DFT results

Pb2TlBr5 (I4/mcm); HSE06+D3; E_f: -0.99 eV/atom
AlGaAs2 (P-4m2); r²SCAN; theoretical density: 4.49 g cm⁻³; decomposition energy (negative if stable): 1 meV atom⁻¹; energy of cohesion: 3.58 eV/atom
orthorhombic BaBr2 (Pnma), temperature: 300; Boltzmann equation in r²SCAN+rVV10; direction-averaged lattice thermal conductivity κL at 300 K from dispersion-corrected r2SCAN: 0.64 W m⁻¹ K⁻¹; smallest principal value of the lattice thermal conductivity tensor at 300 K from the Boltzmann transport equation with r²SCAN: 0.61 W m⁻¹ K⁻¹; r2SCAN Boltzmann-transport lattice thermal conductivity anisotropy (highest/lowest direction) at 300 K: 1.09; ⟨Γ/ω⟩ (phonon BTE, r2SCAN, 300 K): 4.5 %; ratio of coherence conductivity κc to total lattice thermal conductivity κL at 300 K (BTE with the r2SCAN functional): 25 %
BiSeCl (Pnma); r²SCAN+rVV10; V/N: 27.0 A^3/atom
Tl2HgGeS4 (I-42m); r²SCAN+rVV10; total magnetic moment per atom: 0.00 μ_B/atom
WAs2 (C2/m); r²SCAN; theoretical density: 10.86 g cm⁻³; decomposition energy (negative if stable): 17 meV atom⁻¹; energy of cohesion: 4.63 eV/atom; DOS at EF: 0.35 per eV per atom
infinite-layer FeSrO2, element: Fe; r²SCAN+U+V; average Hubbard interaction ⟨U⟩ by the linear-response (LR) method at the r2SCAN level: 6.45 eV; mean linear-response V (metal–ligand, r2SCAN): 1.16 eV
AgNaS (P4/nmm), gap: G0W0, wavelength: 589, thickness: 500; an independent-particle absorption spectrum (r²SCAN, shifted to G0W0's gap); 589 nm refractive index: 2.51; optical anisotropy Δn (589 nm): 0.179
ZnCa (Cmcm); r²SCAN, from the optical spectrum; free-carrier plasma frequency ωp: 5.13 eV
Cu4La3P4O2 (I4/mmm); r²SCAN+rVV10; calculated band-gap energy: 0.00 eV
Cu2GeS3 (Imm2); HSE; calculated band-gap energy: 0.75 eV; vs experimental value: Cu2GeS3 (Cc): band gap = 1.59 eV (exciton photoluminescence)
BeSi2P2 (I41/amd); r²SCAN; theoretical density: 2.43 g cm⁻³; decomposition energy (negative if stable): 46 meV atom⁻¹; energy of cohesion: 4.30 eV/atom
tau-AlMn; r²SCAN; V/N: 13.9 A^3/atom
K2NO3I (R32); the Bethe-Salpeter equation for an X-ray absorption spectrum (on r²SCAN's bands); BSE absorption cross-section at the first O K-edge peak: 2.437 Mb
Ti2HoNaO6 (Pmn21); the free ion's multiplets; theoretical free-ion effective moment per f ion at 300 K: 10.5 μB
CsCl-type LiCl; r²SCAN+rVV10; total magnetic moment per atom: 0.00 μ_B/atom
Cu2TlKO2 (Imm2); HSE; calculated lowest direct bandgap: 2.12 eV
Pt3Nb13 (Fm-3); r²SCAN; calculated band-gap energy: 0.00 eV
Ru3B4 (P63/mmc); r²SCAN; theoretical density: 8.61 g cm⁻³; decomposition energy (negative if stable): -2 meV atom⁻¹; energy of cohesion: 6.60 eV/atom; DOS at EF: 0.23 per eV per atom
BiBO3 (R-3c); an optimally tuned hybrid with spin-orbit coupling; calculated band-gap energy: 3.61 eV
LaLiS2 (R-3m); r²SCAN+rVV10; wavenumber of the lowest optical phonon at the Γ point: 114 cm⁻¹; highest Γ-point phonon frequency including LO–TO splitting: 339 cm⁻¹; lowest polar phonon frequency: 114 cm⁻¹; static birefringence Δn(0): 0.93
GaNb3HfC3 (P3m1); r²SCAN, from the Fermi surface; mean intraband plasma frequency: 0.92 eV
Ta4Pb5O15 (C2); HSE; optical dielectric constant: 5.25; wavenumber of the lowest optical phonon at the Γ point: 21 cm⁻¹; highest Γ-point phonon frequency including LO–TO splitting: 889 cm⁻¹
AlGaK (P4/nmm); GGA-PBEsol; 300 K nanowire resistivity for a square cross section 8 nm on a side: 47.8 μΩ-cm
orthorhombic HCl; r²SCAN; total magnetic moment per atom: 0.00 μ_B/atom
TeBr2Cl2 (C2/c); HSE; calculated band-gap energy: 3.41 eV
AuTi2N MAX phase; r²SCAN+rVV10; V/N: 13.2 A^3/atom
PdSrCl6 (R-3m); r²SCAN+rVV10; V/N: 24.7 A^3/atom
AlCsSbI7 (Cm); r²SCAN+rVV10; total magnetic moment per atom: 0.00 μ_B/atom
HfSiS (P4/nmm); r²SCAN; theoretical density: 7.94 g cm⁻³; decomposition energy (negative if stable): -74 meV atom⁻¹; energy of cohesion: 5.92 eV/atom; DOS at EF: 0.12 per eV per atom
TlYb2 (Pnma); PBEsol, at 300 K with vibrations; V(300 K) from PBEsol including phonons: 28.69 A^3/atom; vs experimental value: volume = 31.13 Å³/atom (diffraction)
half-Heusler MgLiSb; HSE; calculated lowest direct bandgap: 2.46 eV